DFT results

Task: estimate the r²SCAN result for orthorhombic tridymite (SiO2) (C2221) (remark: doubtful).
Answer: direction-averaged hole mass m_h (harmonic mean) 2.424 m₀

Q: What does LDA give for Al4YInN6 (Cm) (remark: doubtful)?
A: The direction-averaged hole mass m_h (harmonic mean) is 1.743 m₀.

Task: estimate the vdW-DF-C09 result for ordered Ca0.5Ba0.5SnO3 (P4/mmm) (remark: doubtful).
Answer: direction-averaged hole mass m_h (harmonic mean) 1.053 m₀

Task: estimate the rev-vdW-DF2 result for SeBr (Aea2) (-0.8% biaxial strain in the (010) plane).
Answer: direction-averaged hole mass m_h (harmonic mean) 1.217 m₀, strain-induced change in total energy 0.677 meV per atom and mean biaxial stress (tension positive) -0.342 GPa

Q: What does PBE+D3 give for K2PbSnBr6 (P4/mmm) (at 2 GPa)?
A: The direction-averaged hole mass m_h (harmonic mean) is 0.048 m₀.

Task: estimate the PBEsol result for Sc3InAl2N6 (C2) (-2% uniaxial strain along [001]).
Answer: direction-averaged hole mass m_h (harmonic mean) 0.519 m₀, strain-induced change in total energy 5.286 meV per atom and stress along the uniaxial loading direction (positive for tension) -7.982 GPa

Task: estimate the rev-vdW-DF2 result for Nb2O5 (Pmmn).
Answer: direction-averaged hole mass m_h (harmonic mean) 2.209 m₀

Task: estimate the LDA result for ordered AlTe0.5Se0.5 (P-6m2).
Answer: direction-averaged hole mass m_h (harmonic mean) 0.293 m₀, Voigt–Reuss–Hill shear modulus 17.33 GPa, Young's modulus (Voigt–Reuss–Hill average) 43.65 GPa, stiffness matrix element C11 83.61 GPa and stiffness matrix element C12 22.88 GPa

Task: estimate the PBEsol result for MgZn7S6Se2 (P3m1) (-1.5% biaxial strain in the (0001) plane).
Answer: direction-averaged hole mass m_h (harmonic mean) 0.390 m₀, strain-induced change in total energy 4.396 meV per atom and mean biaxial stress (tension positive) -2.218 GPa

Task: estimate the r²SCAN result for ordered PbZr0.5Ti0.5O3 (Pmm2) (remark: doubtful).
Answer: direction-averaged hole mass m_h (harmonic mean) 0.540 m₀

Task: estimate the PBE result for GeBi3SbS7 (P3m1) (-3% biaxial strain in the (0001) plane).
Answer: direction-averaged hole mass m_h (harmonic mean) 0.448 m₀

Task: estimate the PBE result for a sheet of ordered Bi2Se0.5Te2.5 (-1% uniaxial strain along a shortest lattice vector) (remark: doubtful).
Answer: direction-averaged hole mass m_h (harmonic mean) 0.495 m₀

Task: estimate the revPBE+SOC result for CaCdPF (P4/nmm) (remark: doubtful).
Answer: direction-averaged hole mass m_h (harmonic mean) 0.435 m₀

Q: What does PBEsol+D3 give for NaCl-type AgCl (-0.75% uniaxial strain along [110]) (remark: doubtful)?
A: The direction-averaged hole mass m_h (harmonic mean) is 0.596 m₀.

Task: estimate the PW91 result for SnHfTe2Se2 (C2) (+1.5% uniaxial strain along [100]) (remark: doubtful).
Answer: direction-averaged hole mass m_h (harmonic mean) 0.909 m₀

Q: What does optB88-vdW give for α-Al2O3 (R-3c) (-2.4% biaxial strain in the (0001) plane)?
A: The direction-averaged hole mass m_h (harmonic mean) is 1.296 m₀, the strain-induced change in total energy is 17.25 meV per atom and the mean biaxial stress (tension positive) is -13.53 GPa.

Task: estimate the mBJ result for SnCdSiGeO7 (P1) (-2.4% uniaxial strain along [010]) (remark: doubtful).
Answer: direction-averaged hole mass m_h (harmonic mean) 2.215 m₀

Task: estimate the PBE result for Sn2HfBa3O9 (P4/mmm).
Answer: direction-averaged hole mass m_h (harmonic mean) 1.408 m₀

Q: What does GLLB-SC give for TiGeSi4N8 (F-43m) (remark: doubtful)?
A: The direction-averaged hole mass m_h (harmonic mean) is 1.048 m₀.

Q: What does LDA give for Ga2B2N3P (Pmm2)?
A: The direction-averaged hole mass m_h (harmonic mean) is 0.958 m₀.

Q: What does PBE give for TiCa2SiO6 (P4/mmm) (+0.5% uniaxial strain along [110]) (remark: doubtful)?
A: The direction-averaged hole mass m_h (harmonic mean) is 1.084 m₀.

Task: estimate the LAK result for cubic AlLaO3 (+4.5% biaxial strain in the (111) plane).
Answer: direction-averaged hole mass m_h (harmonic mean) 0.999 m₀, strain-induced change in total energy 59.07 meV per atom and mean biaxial stress (tension positive) 18.27 GPa

Task: estimate the PBEsol result for ordered Mg0.25Cd0.25Zn0.5O (P3m1) (+1.5% uniaxial strain along [11-20]).
Answer: direction-averaged hole mass m_h (harmonic mean) 0.461 m₀, strain-induced change in total energy 0.812 meV per atom and stress along the uniaxial loading direction (positive for tension) 1.398 GPa

Q: What does LDA give for pyrargyrite (Ag3SbS3) (+2.4% biaxial strain in the (0001) plane, other dimensions held)?
A: The direction-averaged hole mass m_h (harmonic mean) is 0.449 m₀, the strain-induced change in total energy is 5.805 meV per atom and the mean biaxial stress (tension positive) is 1.794 GPa.

Task: estimate the PBE result for BeCd3Se3Te (P3m1).
Answer: direction-averaged hole mass m_h (harmonic mean) 0.253 m₀

Task: estimate the PBE result for wurtzite CuCl (P63mc) (-1.6% uniaxial strain along [1-100]).
Answer: direction-averaged hole mass m_h (harmonic mean) 0.927 m₀, strain-induced change in total energy 0.488 meV per atom and stress along the uniaxial loading direction (positive for tension) -0.494 GPa
Experimentally, unstrained CuCl (F-43m) has a hole mass of 2 m_e (experimental value from a literature table).

Q: What does LAK give for TiHfPbSrO6 (I-4) (remark: doubtful)?
A: The direction-averaged hole mass m_h (harmonic mean) is 1.248 m₀.

Q: What does PBEsol give for Ti3SrCa2O9 (Amm2) (-3% uniaxial strain along [100])?
A: The direction-averaged hole mass m_h (harmonic mean) is 1.249 m₀, the strain-induced change in total energy is 8.722 meV per atom and the stress along the uniaxial loading direction (positive for tension) is -7.694 GPa.

Task: estimate the LDA result for ordered Mg0.5Hg0.5S (R3m).
Answer: direction-averaged hole mass m_h (harmonic mean) 0.258 m₀, Voigt–Reuss–Hill shear modulus 16.89 GPa, Young's modulus (Voigt–Reuss–Hill average) 46.38 GPa, stiffness matrix element C11 92.95 GPa and stiffness matrix element C12 52.71 GPa

Task: estimate the PBEsol result for Ga2AlPAs2 (Cm) (+2% biaxial strain in the (001) plane, other dimensions held).
Answer: direction-averaged hole mass m_h (harmonic mean) 0.148 m₀, strain-induced change in total energy 8.962 meV per atom and mean biaxial stress (tension positive) 3.267 GPa

Task: estimate the PBE result for TiSi3O8 (R3m).
Answer: direction-averaged hole mass m_h (harmonic mean) 1.453 m₀

Q: What does PBE+D3(BJ) give for LuCsS2O8 (C2/m) (+1.5% biaxial strain in the (100) plane) (remark: doubtful)?
A: The direction-averaged hole mass m_h (harmonic mean) is 4.037 m₀.